Computed values

| Formula | Space group | System | Method | Remark | Result | observed |
|---|---|---|---|---|---|---|
| ScInSe2Te | - | 2D form | PET-OMat-S (machine-learned potential) | - | lowest optical phonon at the zone centre (negative if imaginary) -35.92 cm⁻¹ | - |
| Pb4SnS2Te3 | C2/m | - | DFT (LDA) | doubtful: the gap is so narrow that the bands may be crossed or inverted | calculated smallest direct gap 0.062 eV | - |
| Ta5N6 | P63/mcm | - | DFT-PBE | - | lattice constant a 5.218 Å; lattice constant c 10.45 Å; density 13.33 g/cm³; mean distance to the nearest neighbour 2.155 Å; shortest distance from Ta to its first shell of neighbours 2.142 Å; longest distance from Ta to its first shell of neighbours 2.206 Å | a = 5.176, c = 10.353 Å (diffraction) |
| orthorhombic KSrFeO3 | #64 | - | PBE+U | - | lattice constant a 5.796 Å; lattice constant b 11.31 Å; lattice constant c 12.38 Å | - |
| monoclinic TiPtNi2Si4 | #6 | ε_biax = +0.8% in the (001) plane | DFT-PBE | - | volume 14.1 Å³ per atom | - |
| tetragonal Cs2NaScCl6 | #123 | at 8 GPa | DFT (LDA) | - | mean electron mass 1.38 electron masses | - |
| orthorhombic Gd2Pd7P4 | #31 | - | PBE+U | - | volume 16.9 Å³ per atom | - |
| Ta3VSe10 | Cm | -1% biaxial strain in the (001) plane | DFT-PBEsol | - | longest distance from Se to its first shell of neighbours 2.564 Å; strain normal to the (001) plane 1.242 % | - |